HSE03 predicts that cobalt disilicide (CoSi₂) in C2/m has a volume of 12.2 Å³ per atom. As measured, CoSi2 (Fm-3m) has a volume of 12.87 Å³/atom (diffraction).

PET-MAD-S 1.6 (machine-learned potential) gives Ta₆O in C2/m (under 3 GPa) a volume of 16.0 Å³ per atom.

r2SCAN predicts that Ga7N3As4 in R3m (at 4 GPa) has a volume of 16.9 Å³ per atom.

r2SCAN gives Ca₂Au₂GaSn₃ in Cm (under 0.5 GPa) a volume of 23.4 Å³ per atom.

MACE-MPA-0 (machine-learned potential) predicts that copper(I) selenide (Cu₂Se) in P-3m1 has a volume of 15.9 Å³ per atom. Experiment gives Cu2Se (F-43m) a volume of 16.60 Å³/atom (diffraction).

LDA gives NaRuO₃ in P2₁/m (remark: doubtful) a volume of 11.3 Å³ per atom.

PBEsol predicts that Nb₃WFe₂ in P4/mmm (AFM, alternating (100) planes) has a volume of 14.8 Å³ per atom.

r2SCAN+rVV10 predicts that CaSnI₄ in C2/m has a volume of 40.8 Å³ per atom.